Relaxed structures from a DFT study of InGaZnO4 (R3m) with W on 6.25% of the In sites (7.7×10²⁰ cm⁻³); crystal with Ga and Zn in separate layers, periodic array of neutral dopants, at the undoped r2SCAN lattice

They can include metastable forms, forms that only their symmetry keeps from distorting, and reference structures, such as a clean host or a free molecule. Many lattices were held, and may come from another functional.

A doped cell at another concentration (4 Ga, 3 In, 16 O, 1 W and 4 Zn atoms, net moment 2.9 μB), relaxed in r2SCAN on the undoped crystal's lattice:
28
Lattice="-3.3106 5.7342 0 6.6213 0 0 0 -3.8228 -8.5883" pbc="T T T"
O 3.311 -1.887 -8.05
O -1.668 0.956 -8.051
O 1.669 0.955 -8.05
O 0.001 -1.903 -8.011
Ga 0 -1.905 -6.05
Ga 3.311 -1.908 -6.067
Ga -1.65 0.965 -6.068
Ga 1.651 0.965 -6.068
O 0 1.919 -6.147
O 1.665 -0.943 -6.042
O 4.956 -0.942 -6.042
O 3.311 1.906 -6.041
O -1.597 0.997 -4.085
O 1.597 0.996 -4.085
O 0 3.763 -4.084
O 3.311 3.83 -4.103
In 4.964 -0.947 -3.05
In 3.311 1.916 -3.051
In 1.657 -0.947 -3.05
W 0 1.919 -3.024
O 3.311 0.007 -1.989
O 0 0.051 -2.011
O -1.617 2.852 -2.011
O 1.618 2.852 -2.011
Zn 0 0.017 -0.033
Zn 3.311 0.01 -0.008
Zn -1.646 2.871 -0.032
Zn 1.647 2.87 -0.033
